Computed values

Co2HfSi2 (space group I4/mmm, no. 139), +2.4% uniaxial strain along [001] | WC | density of states within about 0.2 eV of the Fermi level 0.475 states/eV per atom | energy relative to the unstrained cell 5.475 meV/atom | uniaxial stress, positive in tension 6.158 GPa
Cu3AsS4 (space group Pmn21, no. 31), +1% biaxial strain in the (001) plane | GGA-PBE | energy relative to the unstrained cell 1.257 meV/atom | mean in-plane stress, positive in tension 1.288 GPa
Mo10Ge3Si3 (space group Fmm2), -1.2% uniaxial strain along [100] | GGA-PBE | lattice constant a 4.903 Å | lattice constant b 13.86 Å | lattice constant c 13.93 Å | density 8.860 g/cm³ | mean distance to the nearest neighbour 2.536 Å | shortest distance from Si to its first shell of neighbours 2.538 Å
tiemannite (mercuric selenide) | GGA-PBEsol (remark: without LO-TO splitting) | highest zone-center phonon 125 cm⁻¹; vs measured: highest zone-centre phonon = 133 cm⁻¹ (90 K, Raman scattering)
GeSSe (space group P3m1, no. 156) | RPBE+D3 | elastic constant C44 9.50 GPa
Ti2Au3In3 (space group Amm2, no. 38), at 1.5 GPa | GGA-PBEsol | density of states within about 0.2 eV of the Fermi level 0.648 states/eV per atom
2H-tungsten diselenide (space group P63/mmc, no. 194), -0.8% uniaxial strain along [1-100] | PBE+D3(BJ) | lattice constant a 3.259 Å | lattice constant c 12.79 Å | density 9.604 g/cm³ | mean distance to the nearest neighbour 2.528 Å | shortest distance from W to its first shell of neighbours 2.528 Å | longest distance from W to its first shell of neighbours 2.534 Å; vs measured: unstrained WSe2 (2H hexagonal, P63/mmc): a = 3.282, c = 12.96 Å (quoted from earlier work); unstrained WSe2 (P63/mmc): density = 9.32 g/cm³
ScAlSi2O7 (space group C2, no. 5) | GGA-PBE | formation energy -2.94 eV per atom